Simulation summary

- As2Te3 in C2/m, No. 12: PBE+D3(BJ) (remark: without LO-TO splitting) highest phonon wavenumber at q = 0 (without LO–TO splitting) 190 1/cm; vs expt.: highest zone-centre phonon = 200 cm⁻¹ (alpha, monoclinic, powder, 300 K, Raman spectroscopy)